Computed values

BiInSe3 (R3m) / GW (G0W0 from r2SCAN) / computed minimum direct band gap 1.32 eV / spectral weight of the quasiparticle peak at the VBM 0.76 / quasiparticle weight at the conduction band minimum 0.79 / computed Eg^SOC 0.74 eV / computed smallest same-k valence-to-conduction gap with SOC 0.81 eV; vs experimental value: BiInSe3 (alloy, R-3m): band gap 0.85 eV (film, optical)
Li3LaP2 (P-3m1) / r2SCAN shifted to the HSE06 gap / long-wavelength refractive index 3.15 / ion-clamped dielectric constant 9.90 / real part of the complex refractive index at 589 nm 3.61 / long-wavelength birefringence 0.016 / birefringence (λ = 589 nm) 0.141 / photon energy at which the direct absorption coefficient reaches 1 μm⁻¹ 1.46 eV
Ag3F (P2_1/m) / DFT (r2SCAN) / shear modulus 19.6 GPa / Young's modulus (Y) 54.7 GPa / transverse contraction ratio 0.40 / calculated density 9.19 g/cm^3 / bulk modulus 87.4 GPa / universal anisotropy index A^U 0.96
NbCrRuZn (F-43m) / DFT (r2SCAN) / formation energy from the elements -0.21 eV/atom
C16H13BF2O3 (P-1) / r2SCAN+rVV10 / hole mass 23° off the bc-plane normal 3.1 m_e / hole effective mass at 17° from [101] 8.8 m_e
TiNb4Mo3 (Pmmm) / DFT (r2SCAN) / volume per atom 16.8 Å^3/atom
LaEuPt2 (Amm2) / DFT (r2SCAN) / shortest Pt–Pt distance 2.94 Å / NN Eu–Pt separation 3.05 Å / NN La–Pt separation 3.05 Å
Ni13Al4Sb2Si2O28 (C2/m) / r2SCAN+U / absolute local spin moment on Ni including SOC 1.69 μB / total spin magnetic moment with spin-orbit coupling 13.99 μB per formula unit
Tl2TiBrCl5 (I4mm) / r2SCAN+rVV10 / computed minimum direct band gap 2.10 eV / computed Eg^SOC 1.87 eV
KPd2O3 (R-3m) / DFT (r2SCAN) / shear modulus 30.8 GPa / Young's modulus (Y) 80.7 GPa / transverse contraction ratio 0.31 / calculated density 5.00 g/cm^3 / bulk modulus 68.0 GPa / universal anisotropy index A^U 1.3
Ba3Pt2 (P-3m1) / DFT (r2SCAN) / unscreened free-carrier plasma energy ħω_p 3.03 eV / lowest volume plasmon energy Ep 9.04 eV / absorptance averaged over the solar spectrum in the opaque limit 58 % / luminous transmittance T_lum for a 10 nm thin film 50 % / bandwidth of hyperbolic dispersion 0.00 eV / average imaginary part of the interband relative permittivity (800–2500 nm) 18
C12H8Cl2N4Ni (P2_1/c) / r2SCAN+rVV10 / second-order elastic constant C46 1.4 GPa